1. BaSrNb2O6 in R-3m, on the lattice of BaSrTi2O6: DFT (LDA) (remark: without LO-TO splitting) highest Γ-point phonon frequency 900 cm^-1
2. MoReS4 in P-6m2: DFT (LDA) near-Fermi-level density of states (DOS, window half-width ≈ 0.2 eV) 0.600 states/eV per atom
3. graphite (C) in P6_3/mmc: vdW-DF-cx (remark: without LO-TO splitting) highest Γ-point phonon frequency 1598 cm^-1 [lab value: highest zone-centre phonon 1588 cm⁻¹ (graphite, E2u intralayer mode, IR active, infrared reflectance)]
4. PtNiSi in Pm: MACE-MPA-0 (machine-learned potential) Voigt–Reuss–Hill shear modulus 50.55 GPa, E_Hill 138.9 GPa, νH 0.374, longitudinal wave velocity of the polycrystalline aggregate 4.597 km s⁻¹, vt (polycrystal) 2.062 km s⁻¹, Debye temperature from elastic wave velocities 293.6 K
5. ordered MoS0.5Se1.5 in P-3m1: PBE+D3(BJ) unit cell dimension a 3.244 Å, c lattice constant 25.14 Å, ρ_calc 6.679 g/cm^3, mean nearest-neighbour distance 2.486 Å
6. NiNb2O6 in P-1: vdW-DF-C09 highest spin moment of any atom 1.501 Bohr magnetons
7. Ti2Ta2Ru5Al in Amm2, +2% uniaxial strain along [001]: DFT (r2SCAN) (remark: doubtful) near-Fermi-level density of states (DOS, window half-width ≈ 0.2 eV) 0.309 states/eV per atom
8. WAl5 in P6_322: DFT (PBEsol) formation enthalpy -0.16 eV per atom
9. MnS in Cmc2_1: LAK highest spin moment of any atom 4.295 Bohr magnetons [lab value: MnS (α, Fm-3m): ordered moment 5 μB (for Mn, low temperature, neutron diffraction)]
10. chalcopyrite MgSiAs2 in I-42d: DFT (r2SCAN) frequency of the lowest Γ-point optical mode (negative values denote imaginary frequencies) 85.98 cm^-1
11. GaY3N4 in P-43m: PET-OMat-S (machine-learned potential) Voigt–Reuss–Hill shear modulus 32.39 GPa, E_Hill 88.47 GPa, elastic stiffness coefficient c11 137.2 GPa, elastic stiffness coefficient c12 96.14 GPa, elastic stiffness coefficient c44 43.98 GPa, νH 0.366
12. BiSb3Se2Te4, nanosheet: DFT (PBEsol) unit cell dimension a 4.183 Å, b 7.257 Å, mean nearest-neighbour distance 2.969 Å, geometric thickness (center to center of the outermost atoms) 7.091 Å, shortest Te–X distance (X in the first shell) 2.938 Å, longest Te–X distance (X = first-shell neighbor) 3.041 Å
13. Zr3Mn3Sn2 in P-6m2: MACE-MPA-0 (machine-learned potential) formation enthalpy -0.05 eV per atom
14. BaSrZrTiO6 in Pmm2, -0.8% uniaxial strain along [001]: vdW-DF-cx theoretical min. direct gap 2.408 eV
15. zinc-blende InAs in F-43m, +1.5% uniaxial strain along [111], other dimensions held: DFT (PBEsol) (remark: without LO-TO splitting) highest Γ-point phonon frequency 204 cm^-1 [lab value: unstrained InAs (F-43m): highest zone-centre phonon 216.3 cm⁻¹ (Raman line scan)]
16. ε-Ag3Sn in Pmmn: r2SCAN+rVV10 near-Fermi-level density of states (DOS, window half-width ≈ 0.2 eV) 0.278 states/eV per atom